Calculated properties

With HSE, we obtain for InTlCs$_2$Br$_4$ (space group P2/m) a theoretical band gap of 3.50 eV.

Calculations on NaScS$_2$ (space group R$\bar{3}$m) (cell parameters taken from ScCuS$_2$) with r²SCAN yield a mean distance to the nearest neighbour of 2.342 Å and a mean distance from the Na site to its 2 nearest neighbours of 2.290 Å.

Calculations on AlCdScO$_4$ (space group R3m) with GGA-PBEsol (remark: doubtful) yield a mean lattice thermal conductivity at 300 K of 7.262 W/(m K), a lattice thermal conductivity across the c axis at 300 K of 9.069 W/(m K) and a mean lattice thermal conductivity at 300 K with a single isotope of each element of 7.330 W/(m K).

With HSE, we obtain for MnAgO$_2$ (space group C2/m) (-1% equibiaxial strain in (100)) (remark: not the ground state) a theoretical band gap of 1.95 eV. Experiment gives unstrained MnAgO2 (C2/m) a band gap of 1.43 eV (powder, indirect optical transition).

With r²SCAN, we obtain for SnGe$_7$Si$_4$ (space group P3m1) a volume of 22.8 Å³ per atom.

With LDA, we obtain for Al$_3$Ni (space group C2/m) (+2% [100] uniaxial strain) a theoretical band gap of 0.00 eV. In the lab, unstrained Al3Ni (Pnma) shows a band gap of 0 eV (metallic, no gap).

With GGA-PBEsol, we obtain for PdV$_5$ (space group Cmmm) a density of states within about 0.2 eV of the Fermi level of 0.899 states/eV per atom.

Calculations on FeSbS (space group P2$_1$/c) with DD-r²SCANH yield a theoretical band gap of 1.07 eV.

With HSE, we obtain for CdLi$_2$SiS$_2$Te$_2$ (space group Fmm2) a theoretical band gap of 1.63 eV.

With HSE, we obtain for Y2Hf2O7 (space group C2/m) a lowest optical phonon at the zone centre (negative if imaginary) of 72.22 cm⁻¹.

Calculations on Bi$_2$MgSrK$_2$ (space group P$\bar{4}$m2) with HSE yield a lowest optical phonon at the zone centre (negative if imaginary) of 46.32 cm⁻¹.

Calculations on IrCuSiS$_4$ (space group Imma) with DD-RSH-CAM yield a theoretical smallest direct gap of 2.150 eV.

Calculations on Sb2SSeTe (space group #11) (+1% biaxial strain in the (010) plane) with MACE-MPA-0+D3(BJ) (machine-learned potential) yield an energy relative to the unstrained cell of 0.985 meV/atom and a mean in-plane stress, positive in tension of 0.551 GPa.

With HSE, we obtain for Pb5SSeTe3 (space group R3m) a theoretical smallest direct gap of 1.637 eV.

With r²SCAN, we obtain for Ga$_2$O$_3$ (space group Ia$\bar{3}$) (under 6 GPa) (remark: without LO-TO splitting) a highest zone-center phonon frequency of 750 cm⁻¹. In the lab, Ga2O3 (β, C2/m) at ambient pressure shows a highest zone-centre phonon of 763 cm⁻¹ (298 K, Ag(10), highest Raman-active mode).

With MACE-MPA-0 (machine-learned potential), we obtain for HfNb4 (space group C2/m) a lowest optical phonon at the zone centre (negative if imaginary) of 64.89 cm⁻¹.